1. CaZn$_3$O$_4$ [#121]: GGA-PBEsol static dielectric constant 9.0
2. Cd$_2$HgTe$_3$ [#156]: r²SCAN calculated minimum direct energy gap 0.387 eV
3. ordered W$_{0.25}$Mo$_{0.75}$Te$_2$ [#25]: LDA (remark: doubtful) effective mass of electrons 0.51 m_e
4. Si3C5, sheet, -0.8% biaxial strain in its plane: GGA-PBE strain energy per atom 2.328 meV atom⁻¹, mean normal membrane stress (tension positive) -2.353 N/m
5. BaSnHf$_2$O$_6$ [#25], +1.6% biaxial (001) strain at constant perpendicular cell length: r²SCAN strain energy per atom 7.646 meV atom⁻¹, average in-plane normal stress (+ tensile, − compressive) 5.562 GPa
6. vacancy-ordered double perovskite cesium chlorostannate, +2.4% (001) biaxial strain: vdW-DF-cx calculated minimum direct energy gap 2.180 eV; vs measured: unstrained Cs2SnCl6 (Fm-3m): optical gap = 4.66 eV (diffuse reflectance)
7. Zn2SeTe [P3m1]: GGA-PBE mean atomic volume 26.5 A^3/atom
8. YSc$_6$InN$_8$ [#12], -1.5% (001) biaxial strain: GGA-PBEsol strain energy per atom 7.594 meV atom⁻¹, average in-plane normal stress (+ tensile, − compressive) -6.838 GPa
9. InGaScAlO$_6$ [#8], +2.4% biaxial (001) strain at constant perpendicular cell length: BLYP calculated minimum direct energy gap 2.009 eV
10. Na$_2$La$_2$Si$_3$O$_{10}$ [#139]: GGA-PBE hole effective mass m$_h$* harmonically averaged over directions 1.293 m_e
11. B2 caesium chloride: GGA-PBE average ε$_∞$ 2.745, n$_∞$ (orientational average) 1.657, extraordinary minus ordinary refractive index 0.000; vs measured: electronic permittivity = 2.63 (290 K), refractive index = 1.712 (at 300 nm)
12. ordered ScTa$_{0.5}$Nb$_{0.5}$O$_4$ [#5]: SevenNet-l3i5 (machine-learned potential) Hill shear modulus 51.10 GPa, VRH Young's modulus 136.8 GPa, Hill-averaged Poisson ratio 0.339, speed of sound (longitudinal, polycrystalline) 5.923 km/s, isotropic aggregate V$_S$ 2.926 km/s, Debye temperature Θ$_D$ from the average sound velocity 434.5 K
13. CuAu-ordered GaSb$_{0.5}$As$_{0.5}$ [#115], +0.5% (001) biaxial strain: GGA-PBE mean atomic volume 27.0 A^3/atom
14. In3GaAl2Sb6 [Cm]: PET-OMAD-S+D3(BJ) (machine-learned potential) mean atomic volume 30.5 A^3/atom
15. ordered AlSe$_{0.75}$S$_{0.25}$ [#156], -0.5% (0001) biaxial strain: HSE calculated band gap 1.98 eV
16. 2H-Si$_{0.5}$Ge$_{0.5}$, +3.6% biaxial (0001) strain at constant perpendicular cell length: LDA (remark: doubtful: the gap is so narrow that the bands may be crossed or inverted) calculated minimum direct energy gap 0.017 eV
17. ordered CuIn$_{0.5}$Al$_{0.5}$O$_2$ [#10]: MACE-MPA-0 (machine-learned potential) formation energy from the elements -1.68 eV/atom
18. AlGaO$_3$ [#161], +3.6% (0001) biaxial strain: LDA static dielectric constant 13.9
19. Cd₃SSeTe [Cc, No. 9]: Stillinger-Weber (force field) mean atomic volume 28.6 A^3/atom
20. CdPbSi [#194]: PET-MAD-S 1.6 (machine-learned potential) mean atomic volume 23.5 A^3/atom
21. In$_2$AlAs$_3$ [#119], -3% strain along the [110] axis, no transverse cell relaxation: GGA-PBEsol (remark: without LO-TO splitting) highest Γ-point phonon frequency 354 1/cm
22. CoNi$_3$Si$_8$ [#47], +2% (001) biaxial strain: r²SCAN density of electronic states g(E) within roughly 0.4 eV on either side of the Fermi level 0.174 states/eV per atom, strain energy per atom 9.741 meV atom⁻¹, average in-plane normal stress (+ tensile, − compressive) 5.925 GPa
23. PdTe$_2$ (palladium ditelluride), freestanding sheet, both in-plane lattice constants changed by -2%: HSE06@PBE calculated band gap 1.82 eV
24. YScN$_2$ [#12]: PET-MAD-S 1.6 (machine-learned potential) Hill shear modulus 132.7 GPa, VRH Young's modulus 311.4 GPa, Hill-averaged Poisson ratio 0.173, speed of sound (longitudinal, polycrystalline) 8.090 km/s, isotropic aggregate V$_S$ 5.085 km/s, Debye temperature Θ$_D$ from the average sound velocity 707.1 K